{"formula": "(0001) ordered Sn0.5Ge0.5 surface", "sg": "R-3m, #166", "case": "H-passivated thin film, t = 7.1 Å", "xc": "PBEsol", "remark": "doubtful: the gap is so narrow that the bands may be crossed or inverted", "calculated bandgap [eV]": 0.12}
{"formula": "(0 0 1) rocksalt caesium chloride surface", "case": "d_slab = 13.8 Å", "experiment": "bulk CsCl (Pm-3m): band gap = 8.3 eV", "xc": "HSE06@PBE", "calculated bandgap [eV]": 5.94}